DFT results

With HSE06, we obtain for Mg$_2$ZrCu intermetallic (I4/mmm) a calculated band gap of 0.00 eV. With SOGGA, we obtain for HfSn3S6Se2 (P3m1) (+3% biaxial strain in the (10-10) plane, other dimensions held) a calculated band gap of 0.36 eV. With B3PW91, we obtain for cinnabar-type CdTe (+1.5% shear strain between [11-20] and [1-100]) (remark: doubtful) a calculated band gap of 1.25 eV. Experimentally, unstrained CdTe (cubic, F-43m) has a band gap of 1.45 eV. Calculations on CO$_2$ (Cc) with evGW0@r2SCAN yield a calculated band gap of 10.94 eV. With r2SCAN+D4, we obtain for C$_6$H$_8$Cl$_6$Cu$_2$N$_4$ (P-1) (-2.4% biaxial strain in the (001) plane, other dimensions held) (remark: not the ground state) a calculated band gap of 0.81 eV. With HSE03, we obtain for MoCo$_4$Al$_5$ intermetallic (P4/mmm) (+2.4% biaxial strain in the (001) plane, other dimensions held) a calculated band gap of 0.00 eV. With HSE06, we obtain for CuScS2 (P-4m2) (on the lattice of CuInS2) a calculated band gap of 2.37 eV. Measurements on unstrained CuScS2 (P3m1) find a band gap of 2.05 eV (powder, diffuse reflection spectroscopy). Calculations on α-Bi$_2$O$_3$ with HSE06 yield a calculated band gap of 3.31 eV. Measurements on it find a band gap of 2.8 eV (α, monoclinic).